We ran r²SCAN on LaCa₂GeN in P4/mmm and found that its atomic volume is 23 A^3/atom.

When Be₃Cu₂Ni₇Si₂ in R-3m is calculated with r²SCAN, the atomic volume is 10 A^3/atom.

We ran r²SCAN on La₃O₆B in Cmc2₁ and found that its atomic volume is 15 A^3/atom.

We ran r2SCAN+D4 on monoclinic dinitrogen tetroxide and found that its atomic volume is 13 A^3/atom. In experiments on it, the volume is 13.54 Å³/atom (228 K, diffraction).

When NiYC in P4₂/mmc is calculated with r²SCAN, the atomic volume is 15 A^3/atom.

We ran r²SCAN on BaBr2Cl4 in I422 and found that its atomic volume is 33 A^3/atom.

We ran r2SCANh on SrMg2Cl6 in P-31m and found that its atomic volume is 25 A^3/atom.

When Sb₃S₄Cl in P2₁/m is calculated with r2SCAN+rVV10, the atomic volume is 25 A^3/atom.

We ran r2SCAN+rVV10 on cesium tetrachloroaluminate in Pnma and found that its atomic volume is 31 A^3/atom. When it is measured, the volume is 32.35 Å³/atom (diffraction).

When Cs2InCrI6 in Fm-3m is calculated with r²SCAN, the atomic volume is 43 A^3/atom.

We ran PBE on Os₂TaTi in Fm-3m and found that its atomic volume is 16 A^3/atom.

We ran r²SCAN on CuHgSeCl in Pbam and found that its atomic volume is 24 A^3/atom. Experimentally, it has a volume of 23.54 Å³/atom (diffraction).

When ScYAs₂ in R-3m is calculated with r²SCAN, the atomic volume is 23 A^3/atom.

When TiLuNa₃O₅ in P1 is calculated with HSE06, the atomic volume is 12 A^3/atom.

When HfCu₂Tl₂S₄ in C2/m is calculated with r²SCAN, the atomic volume is 21 A^3/atom.

When LiAlC₂N₄ in C2/m is calculated with LDA, the atomic volume is 9 A^3/atom.

We ran r²SCAN on In₂LiP₂ in R-3m and found that its atomic volume is 23 A^3/atom.

We ran PBEsol on BaRh3Si2 in P6/mmm and found that its atomic volume is 17 A^3/atom.

We ran r²SCAN on Nb₂MgB₆ in P6/mmm and found that its atomic volume is 9 A^3/atom.

We ran HSE06 on AlFrSiO₄ in F-43m and found that its atomic volume is 17 A^3/atom.

We ran r²SCAN on Pb₂Cs₃F₇ in Pc and found that its atomic volume is 24 A^3/atom.

We ran r2SCAN+rVV10 on Sn₃Zr₅ in P6₃/mcm and found that its atomic volume is 23 A^3/atom.

We ran r²SCAN on half-Heusler IrHfAs and found that its atomic volume is 19 A^3/atom.

We ran r2SCAN+rVV10 on zinc tin antimonide in I-42d and found that its atomic volume is 31 A^3/atom.